DFT results

compound  symmetry  system  expt.  functional  remark  result
TaSiCSn  Pmm2  at 20 GPa  -  PBEsol  -  average DOS within approximately ±0.2 eV of the Fermi level 0.429 states/eV per atom
TiHf₂CN₂  I4/mmm, no. 139  -  -  PBE  doubtful: it includes the strain energy of another functional's geometry  heat of formation -1.46 eV/atom
rock salt TaC  Fm3̄m, no. 225  -  volume = 11.04 Å³/atom (diffraction)  PBEsol  -  atomic volume 11.0 Å^3/atom
AlLuGa₂O₆  R3, no. 146  -  -  MACE-MPA-0 (machine-learned potential)  -  frequency of the lowest Γ-point optical mode (negative values denote imaginary frequencies) 139.1 cm^-1
cubic diamond (C)  -  -  bulk modulus = 443 GPa (diamond)  PBEsol  -  bulk elastic modulus 451 GPa
Al3PSb2  I-4m2  -  -  LDA  -  calculated minimum direct energy gap 0.780 eV
GaB₃N₂P₂  P6̄m2, no. 187  -  -  rev-vdW-DF2  -  calculated minimum direct energy gap 0.696 eV
V₃TiO₈  P2/m, no. 10  -  -  CHGNet 0.3.0 (machine-learned potential)  -  bulk elastic modulus 191 GPa
SnCo₂Ag  Pmm2, no. 25  -  -  PBEsol  -  spin polarization ratio near the Fermi energy -64.15 %; largest on-site spin moment 1.307 Bohr magnetons
2H-AlCuO₂  -  -  AlCuO2 (delafossite, R-3m): highest zone-centre phonon = 767 cm⁻¹ (powder, Raman spectroscopy)  PBEsol  without LO-TO splitting  top zone-centre optical mode 843 cm^-1
InGaAsSb  P3m1  +1.5% shear strain between [0001] and [1-100]  -  PBEsol  -  E_strained − E_unstrained 0.438 meV per atom; shear stress 0.331 GPa
Ti₄C₃N  R3̄m, no. 166  -  -  SevenNet-l3i5 (machine-learned potential)  -  heat of formation -1.15 eV/atom
NbTi₆N₇  R3̄m, no. 166  uniaxial strain ∥ [0001]: -2.25%, transverse dimensions constant  -  PET-MAD-S 1.6 (machine-learned potential)  -  E_strained − E_unstrained 6.265 meV per atom; longitudinal stress in uniaxial tension (+) or compression (−) -9.388 GPa
NbTa₃S₈  Pmm2, no. 25  biaxial ε_∥ = -0.5%, (010) plane  -  PBE+D3(BJ)  -  longest Ta bond length in the first coordination shell 2.470 Å; strain component in the direction normal to (010) 0.216 %
BaAg₄N₂  I4₁/amd, no. 141  -  -  PBE  -  average DOS within approximately ±0.4 eV of the Fermi level 0.171 states/eV per atom
TiZrSr₂O₆  Amm2, no. 38  -  -  vdW-DF  doubtful: it includes the strain energy of another functional's geometry  heat of formation -3.46 eV/atom